DFT results

compound & space group & case & functional & remark & result & lab value \\
\hline
palladium tin selenide (Pd$_{2}$SnSe$_{3}$) & P-3 & neutral He in an interstitial position (He$_\text{i}$), cell size N$_{atoms}$ = 36 & DFT (PBEsol) & - & density of states within about 0.4 eV of the Fermi level 0.474 states/eV per atom & - \\
Ni-Ag-Pd-Sn compound Ni$_{4}$AgPdSn$_{8}$ & C2/m & - & DFT (PBEsol) & - & density of states within about 0.4 eV of the Fermi level 0.365 states/eV per atom; shear modulus (Hill average) 46.59 GPa; Young's modulus (Hill average) 121.7 GPa; highest zone-centre vibration of the computed cell 223.2 cm⁻¹; energy of mixing from Ni2AgSn4 and Ni2PdSn4 in the R-3m structure -0.129 meV/atom; Poisson's ratio (Hill average) 0.306 & - \\
ScNiAlO4 & Imma & - & DFT (PBEsol) & not the ground state & computed widest gap near the Fermi level 0.840 eV; computed gap between filled and empty levels 0.840 eV & - \\
ordered Sr$_{2}$Mg$_{0.5}$Zn$_{0.5}$Sb$_{2}$ & Cm & - & HSE06 hybrid DFT & - & formation energy -1.0 eV per atom & - \\
SrCaMg5Ag & Pm & - & DFT (PBEsol) & - & volume 26 Å³ per atom & - \\
CoPd2Sb8 & P-1 & - & HSE06 hybrid DFT & - & density of states within about 0.4 eV of the Fermi level 0.335 states/eV per atom & - \\
rubidium hexachlorotellurate & I4/m & - & DFT (PBEsol) & - & formation energy -1.3 eV per atom & Rb2TeCl6 (Fm-3m): formation enthalpy = -1231 kJ/mol (powder, 298 K, solution calorimetry in hydrochloric acid) \\
Ta-Co compound TaCo$_{8}$ & I4/mmm & - & PBEsol+DMFT & - & computed band gap 0.0 eV & - \\
AlCdSbSe(11-20) slab & R3m & d$_{slab}$ = 6.5 Å & HSE06 hybrid DFT & - & electron affinity 4.1 eV & - \\
BrF$_{6}$HgP & - & 2D sheet & DFT (PBEsol) & doubtful & lattice constant b 5.587 Å; height between the outermost atoms 4.457 Å & - \\
lead mercury telluride (PbHg$_{3}$Te$_{4}$) & P-43m & Pb-site Sb (SbPb), 1/4 substitution & HSE06 hybrid DFT & doubtful: it includes the strain energy of another functional's geometry & substitution energy 1.3 eV & - \\
Co-Pt-Zn compound CoPtZn$_{2}$ & P4/mmm & Zn-site Ni (NiZn), 1/16 substitution & r2SCAN meta-GGA & - & substitution energy 0.5 eV & - \\
MgAgSn & I4/mmm & - & OFR2 & doubtful & density of states within about 0.2 eV of the Fermi level 0.384 states/eV per atom & - \\
Sr9CaSi6 & C2/m & - & HSE06 hybrid DFT & - & density of states within about 0.4 eV of the Fermi level 0.400 states/eV per atom & - \\
calcium manganese oxide (Ca$_{2}$MnO$_{3}$) & Immm & - & DFT (PBEsol) & - & elastic Debye temperature 564.6 K & - \\
ordered ZnSe$_{0.75}$Te$_{0.25}$ & I-42m & - & DD-r2SCANH & - & computed band gap 2.5 eV & - \\
Ta-Nb-W compound Ta$_{2}$NbW$_{5}$ & I4/mmm & (100) surface plane, d$_{slab}$ = 6.8 Å & r2SCAN meta-GGA & - & surface energy 3.3 J/m² & - \\
Sn2PtS6 & R-3 & - & HSE06+D3 & - & lattice constant a 6.234 Å; lattice constant c 17.67 Å; density 5.234 g/cm³; mean distance to the nearest neighbour 2.413 Å; mean spacing of the layers 5.890 Å & - \\
Pd-Au-Ag compound Pd$_{2}$Au$_{8}$Ag & - & film, in (110) orientation,, thickness: approx. 8 Å, indexing: ordered cell, substitution: Ni for outermost Au & DFT (PBEsol) & - & work function 5.1 eV & - \\
ordered Hf$_{0.75}$Ti$_{0.25}$Se$_{2}$ & P2/m & - & HSE06+D3 & - & volume 25 Å³ per atom & - \\
La$_{5}$PSe$_{4}$ & I4/mmm & neutral La-site vacancy (VLa) (next to 1 P and 5 Se), cell size N$_{atoms}$ = 30 & r2SCAN meta-GGA & - & mean outward shift of the defect site's first shell of neighbours 0.059 Å; largest shift of a host atom 0.162 Å & - \\
ilmenite-type nickel titanate(11-20) slab & - & d$_{slab}$ = 10.0 Å & HISS & not the ground state; doubtful: it includes the strain energy of another functional's geometry & surface energy 1.6 J/m² & - \\
yttrium nickel arsenide (Y$_{2}$NiAs$_{2}$) & P6$_{3}$/mmc & (11-20) surface plane, d$_{slab}$ = 4.0 Å & r2SCAN meta-GGA & - & computed band gap 0.6 eV & - \\
rock-salt SnAs & Fm-3m & (110) surface, 4.0 Å film & DFT (PBEsol) & - & work function 5.0 eV & - \\
Ca4In2O & I41/amd & Pb substituting for Ca (13-fold site), 1 in 16 & MACE-MPA-0 (machine-learned potential) & - & substitution energy 0.8 eV & - \\
Hf-Co-Ga compound Hf$_{3}$CoGa$_{3}$ & C2/m & (100) surface plane, d$_{slab}$ = 9.3 Å & HSE06 hybrid DFT & doubtful: it includes the strain energy of another functional's geometry & surface energy 2.0 J/m² & - \\
dimolybdenum carbide & P-31m & Mo-site Mg (MgMo), 1/18 substitution & HSE06 hybrid DFT & - & density of states within about 0.4 eV of the Fermi level 0.429 states/eV per atom & - \\
stannite Cu2HgSnSe4 & I-42m & Mn substituting for Cu, 1 in 8 & optPBE-vdW & doubtful: the moment doesn't fit the electron count, so bands are partly filled on this k-mesh & net spin moment of the cell 4.37 μB; largest spin moment on one atom 4.093 μB & - \\
Cr-Rh-Ni compound Cr$_{4}$Rh$_{4}$Ni$_{5}$ & I4/m & (110) surface plane, d$_{slab}$ = 13.0 Å & DFT (PBEsol) & doubtful & net magnetic moment 0.2 μB per atom & - \\
HfZrMoN3 & P-6m2 & neutral N vacancy (next to 3 Hf and 3 Zr), 48-atom cell & DFT (PBEsol) & - & density of states within about 0.4 eV of the Fermi level 0.528 states/eV per atom & - \\
TaNb11 & Immm & (001) surface, 4.9 Å film & DFT (PBEsol) & - & surface energy 2.5 J/m² & - \\
Mg2NiGa8 & P4/mmm & - & HSE06 hybrid DFT & - & density of states within about 0.4 eV of the Fermi level 0.305 states/eV per atom & - \\